Calculated properties

1. trigonal magnesium arsenide, (10-10)-plane biaxial strain: +2%: DFT-PBEsol orientationally averaged effective hole mass (harmonic average) 0.161 m0, total energy per atom referenced to zero strain 4.325 meV atom⁻¹, mean in-plane normal stress in the tension-positive convention 1.624 GPa
2. In3NAs2 [Imm2], (001)-plane biaxial strain: +3%: DFT-PBEsol maximum distance from As to its first-shell neighbors 2.676 Å, ε_⊥ (normal to the (001) plane) -4.033 %
3. B2 cesium bromide, at 3 GPa: PBEsol+D3 orientationally averaged effective hole mass (harmonic average) 0.833 m0
4. Al3P2As [P3m1], ε_[0001] = -3.6%, uniaxial: r²SCAN+D3(BJ)-ATM static dielectric constant 9.6
5. HfZr3C4 [Pm-3m], +1.2% biaxial strain in the (110) plane: RPBE density of states within about 0.2 eV of the Fermi energy 0.143 states/eV per atom
6. TiS2 (titanium disulfide), two-dimensional (2D) nanosheet, in the unit cell of TiSe2: HSEsol computed direct band gap 1.208 eV
7. ScPb2NbO6 [Amm2], +2% biaxial strain parallel to (001), zero out-of-plane strain: LAK total energy per atom referenced to zero strain 9.141 meV atom⁻¹, mean in-plane normal stress in the tension-positive convention 5.218 GPa
8. MgSiN2 (magnesium silicon nitride) [R3m], (0001)-plane biaxial strain: +3%: GW (G0W0 from PBEsol) computed energy band gap 2.61 eV; vs measured: unstrained MgSiN2 (wurtzite-type superstructure, orthorhombic, Pna21): band gap = 5.6 eV (powder, X-ray absorption and emission spectroscopy)